Computed values

r²SCAN run on Mg2AgInSe4 (I-42m), +1.5% biaxial strain in the (100) plane, other dimensions held finished: calculated band-gap energy = 1.6 eV
HSE run on Ag2GeTe3 (Imm2) finished: calculated band-gap energy = 0.0 eV; vs experimental value: Ag2GeTe3 (phase not stated): band gap 0.25 eV (thermal gap, transport)
HISS run on KGaO2 (P63/mmc), in the KScO2 lattice finished: calculated band-gap energy = 4.8 eV
r²SCAN run on cubic Cu3N, (001) plane strained biaxially by +0.75% finished: calculated band-gap energy = 0.3 eV; vs experimental value: unstrained Cu3N (Pm-3m): band gap 1.75 eV
LDA run on CaAgSeI (R-3m) finished: calculated band-gap energy = 1.4 eV
HSE run on Cs3Au2Br (Immm), 1 GPa finished: calculated band-gap energy = 3.0 eV
PBEsol+DMFT run on V6AlSb (Pm-3) finished: calculated band-gap energy = 0.0 eV
HSE run on Y2PtAg (P4/mmm) finished: calculated band-gap energy = 0.0 eV
r²SCAN run on Sr2MgAl (R3m), in the Sr2MgZn lattice finished: calculated band-gap energy = 0.0 eV
HSE run on HfCoNiSi3 (R3m), (0001) plane strained biaxially by -1% finished: calculated band-gap energy = 0.0 eV
LDA run on K2AcScSe4 (P2/m), in the K2AcYSe4 lattice finished: calculated band-gap energy = 1.6 eV
HSE06+D3(BJ) run on HfSeS (P-3m1), SL with (m, n) = (4, 4) finished: calculated band-gap energy = 1.0 eV
HSE run on Pb3O4 (Pbam) finished: calculated band-gap energy = 1.9 eV; vs experimental value: Pb3O4 (P42/mbc): band gap 2.1 eV (n-type)
r²SCAN run on hexagonal GaP, -2.25% biaxial (11-20) strain at constant perpendicular cell length finished: calculated band-gap energy = 1.4 eV; vs experimental value: GaP (P63mc): band gap 2.19 eV (nanostructure, film, 10 K, photoluminescence excitation)
LDA (VWN) run on Mo3Sn (P4/mmm) finished: calculated band-gap energy = 0.0 eV
HSE run on Sn3SiCGe3 (Amm2) finished: calculated band-gap energy = 0.0 eV
DD-RSH-CAM run on HfPbGe2O8 (Pmmm), in the HfSnGe2O8 lattice finished: calculated band-gap energy = 3.8 eV
HISS run on BeZn4S5 (I-4m2), +2.4% biaxial (001) strain at constant perpendicular cell length finished: calculated band-gap energy = 4.1 eV
GFN1-xTB (tight binding) run on ordered Si0.5Ge0.5 (R-3m), (11-20) plane strained biaxially by +2% finished: calculated band-gap energy = 0.2 eV; vs experimental value: Si0.5Ge0.5 (alloy, amorphous): optical gap 1.43 eV (film, hydrogenated a-Si,Ge:H, about 50 at.% Ge, magnetron sputtered, Tauc plot)
r²SCAN+D3(BJ) run on MgNbI4 (R-3m), in the MgVI4 lattice (remark: doubtful: a missing or small moment may come from starting with too little spin, or none) finished: calculated band-gap energy = 0.0 eV
LDA (VWN) run on C49 HfSi2 (Cmcm), (010) plane strained biaxially by +1% finished: calculated band-gap energy = 0.0 eV; vs experimental value: unstrained HfSi2 (Cmcm): band gap 0 eV (metallic, no gap)
rVV10 run on Ta3W6NbMo2 (Immm) finished: calculated band-gap energy = 0.0 eV
LDA run on Pt3SeS3Te2 (P3m1), (0001) plane strained biaxially by -1.2% finished: calculated band-gap energy = 0.0 eV
HSE run on Pd7Hg (Fm-3m) finished: calculated band-gap energy = 0.0 eV
HSE run on WIrO4 (Cmmm) finished: calculated band-gap energy = 0.0 eV
HSE run on Sn2PbSi (P3m1) finished: calculated band-gap energy = 0.0 eV
HSE run on Ir2Cu (I4/mmm) finished: calculated band-gap energy = 0.0 eV
DSH run on Cd2MnI5Cl (Cm), under uniaxial strain of -3% in the [100] direction finished: calculated band-gap energy = 3.8 eV
HSE run on Sc2HfS4 (Cmmm) finished: calculated band-gap energy = 0.0 eV
optB88-vdW run on Co5NiAl2 (I4/mmm) finished: calculated band-gap energy = 0.0 eV
GGA-PBEsol run on LaMg4Ge3 (P4/mmm), in the SrMg4Ge3 lattice finished: calculated band-gap energy = 0.0 eV
HISS run on Ca2Pb3O8 (C2/m), 15 GPa finished: calculated band-gap energy = 3.6 eV